According to AM05, Zr$_{2}$N$_{2}$Se (P6$_{3}$/mmc) ((0001)-plane biaxial strain: -1%) has an atomic volume of 15 Å3/atom.

At the PET-OMAD-S (machine-learned potential) level, Ru4As6BiP (Cm) shows an atomic volume of 17 Å3/atom.

At the r2SCAN meta-GGA level, SnPtS$_{2}$Se$_{2}$ (Imm2) shows a hole effective mass (harmonic mean over directions) of 0.601 m0.

At the HSE06 hybrid DFT level, CoGe (Pnma) ((010)-plane biaxial strain: -2%) shows a near-Fermi-level density of states (DOS, window half-width ≈ 0.2 eV) of 0.516 states/eV per atom, a strain energy E$_{s}$ of 8.878 meV atom⁻¹ and an average in-plane stress (σ$_{xx}$ + σ$_{yy}$)/2 (tensile > 0) of -3.628 GPa.

At the r2SCAN+D3(BJ) level, PbCl$_{4}$ (I$\bar{4}$2m) (at 1.5 gigapascals) shows an atomic volume of 27 Å3/atom. In experiments on PbCl4 (C2/c) at ambient pressure, the volume is 30.40 Å³/atom (150 K, diffraction).

At the r2SCAN+D4 level, CaCdO2 (Pnma) shows a m$_{e}$* of 0.30 m0.

At the r2SCAN meta-GGA level, TaRhCo (P63/mmc) (-1.5% biaxial strain in the (0001) plane) shows a strain perpendicular to the (0001) plane of 1.041 %.

According to OFR2, Pt$_{2}$Pd (Fmmm) has a near-Fermi-level density of states (DOS, window half-width ≈ 0.4 eV) of 1.546 states/eV per atom.

According to r2SCAN meta-GGA, Sr$_{4}$PbS$_{5}$ (I4/mmm) has a hole effective mass (harmonic mean over directions) of 0.262 m0.

At the HSE06 hybrid DFT level, HgCdS$_{2}$ (Cm) shows a calculated minimum vertical band gap of 1.190 eV.

At the GGA-PBEsol level, BaRh$_{2}$Ge$_{2}$ (I4/mmm) shows a calculated bandgap of 0.0 eV.

According to r2SCAN+rVV10, NiC$_{2}$N$_{2}$S$_{2}$ (P$\bar{1}$) has a magnetic moment per atom of 0.0 μB per atom.

According to r2SCAN+D3(BJ), ZrTiSe$_{4}$ (P2/m) (-3% [010] uniaxial strain) (remark: without LO-TO splitting) has a highest-frequency Γ mode without LO–TO splitting of 298 cm-1.

At the HSE06 hybrid DFT level, MnFe2 (Cmcm) (-2.4% biaxial strain in the (100) plane) shows a calculated bandgap of 0.0 eV.

According to r2SCAN meta-GGA, WN2 (Fd-3m) (+1.2% biaxial strain in the (001) plane) has a minimum optical phonon frequency ω$_{min}$ at the Γ point (imaginary modes negative) of 81.43 cm-1, an orientation-averaged phonon thermal conductivity at 300 K of 4.446 W m-1 K-1, a κ$_{L}$ (⊥ c, 300 K) of 4.575 W m-1 K-1, a c-axis component of the lattice thermal conductivity tensor at 300 K of 4.188 W m-1 K-1 and an average lattice thermal conductivity of the isotopically pure crystal at 300 K of 4.451 W m-1 K-1.

At the HSE06 hybrid DFT level, RhCu$_{2}$Ga (P4/mmm) (+1% [110] uniaxial strain) shows a near-Fermi-level density of states (DOS, window half-width ≈ 0.2 eV) of 0.167 states/eV per atom, a Fermi-surface average of v$_{F}$ of 8.536 10⁵ m/s, a strain energy E$_{s}$ of 0.962 meV atom⁻¹ and an axial stress under uniaxial loading (tensile positive) of 2.493 GPa.

According to SevenNet-l3i5 (machine-learned potential), MgMoTeO$_{6}$ (P312) (remark: without LO-TO splitting) has a highest-frequency Γ mode without LO–TO splitting of 632 cm-1.

According to HSE06 hybrid DFT, InAl$_{3}$P$_{3}$N (P3m1) has an atomic volume of 19 Å3/atom.

At the r2SCAN meta-GGA level, AlInGaBAs$_{4}$ (Pm) (at 6 gigapascals) shows an atomic volume of 20 Å3/atom.

At the HSE06+D3 level, In$_{3}$AlS$_{6}$ (Cm) (at 6 gigapascals) shows a minimum optical phonon frequency ω$_{min}$ at the Γ point (imaginary modes negative) of -61.21 cm-1.

At the r2SCAN meta-GGA level, CaBe5P4 (P-3m1) shows an atomic volume of 14 Å3/atom.

At the r2SCAN meta-GGA level, RbKCdTe$_{2}$ (I$\bar{4}$m2) shows a m$_{e}$* of 0.17 m0.

At the r2SCAN meta-GGA level, NbRhGe (F-43m) shows a mass density of 8.504 g cm⁻³, a mean nearest-neighbour (NN) spacing of 2.572 Å, a lattice parameter a of 5.941 Å and an average distance from the Ge site to its 4 nearest neighbors of 2.572 Å.

At the GGA-PBEsol level, Y$_{4}$In$_{2}$O$_{9}$ (Cm) shows an atomic volume of 13 Å3/atom.

At the r2SCAN meta-GGA level, CuAgAl$_{2}$Te$_{4}$ (I$\bar{4}$) shows an atomic volume of 29 Å3/atom.

At the r2SCAN meta-GGA level, K$_{2}$SnGeTe$_{4}$ (Fmm2) (remark: doubtful) shows a hole effective mass (harmonic mean over directions) of 1.044 m0.

According to r2SCAN meta-GGA, A-type Y2O3 (P-3m1) (+2.25% uniaxial strain along [1-100]) (remark: without LO-TO splitting) has a highest-frequency Γ mode without LO–TO splitting of 508 cm-1. In the lab, unstrained Y2O3 (Ia-3) shows a highest zone-centre phonon of 592 cm⁻¹ (powder, Raman).

At the BEEF-vdW level, Sc2InAlN4 (C2/m) shows a minimum optical phonon frequency ω$_{min}$ at the Γ point (imaginary modes negative) of 143.0 cm-1.

According to GFN1-xTB (tight binding), ZrSi3C4 (P-4m2) has a minimum optical phonon frequency ω$_{min}$ at the Γ point (imaginary modes negative) of 97.59 cm-1.

According to optB88-vdW, PbFeO$_{3}$ (Pm$\bar{3}$m) has a magnetic moment per atom of 0.7 μB per atom.

At the r2SCAN meta-GGA level, SnGe$_{8}$Pb$_{3}$ (Pmm2) shows a minimum optical phonon frequency ω$_{min}$ at the Γ point (imaginary modes negative) of 10.64 cm-1.

At the DFT-LDA level, B3As2Sb (Imm2) shows an atomic volume of 15 Å3/atom.